1. Au (Fm-3m): r²SCAN density of electronic states g(E) within roughly 0.4 eV on either side of the Fermi level 0.304 states/eV per atom, G$_{Hill}$ 18.24 GPa, Hill-averaged Young's modulus 52.64 GPa, elastic stiffness c11 167.9 GPa, elastic stiffness c12 146.3 GPa, elastic stiffness c44 25.95 GPa [expt.: shear modulus = 27 GPa (fcc), Young's modulus = 78 GPa (fcc), C11 = 194 GPa (single crystal), C12 = 162 GPa (cubic, 298 K), C44 = 42.3 GPa]
2. Sn$_3$STe$_5$ (R3): HSE06+D3(BJ) (remark: doubtful: it relaxed to a cell whose proportions differ from the given one's by over 8%) density of electronic states g(E) within roughly 0.4 eV on either side of the Fermi level 0.285 states/eV per atom
3. Pd$_9$AlIn$_2$ (Immm), (001) in-plane biaxial strain of +1.6%: GGA-PBEsol density of electronic states g(E) within roughly 0.4 eV on either side of the Fermi level 0.588 states/eV per atom, energy difference ΔE with respect to the unstrained lattice 4.164 meV per atom, avg. in-plane stress (+ = tension) 2.545 GPa
4. VRuIr2O8 (Immm): revTPSS density of electronic states g(E) within roughly 0.4 eV on either side of the Fermi level 0.529 states/eV per atom, spin polarization near E$_F$ 14.50 %, maximum site-projected spin moment 0.857 μ_B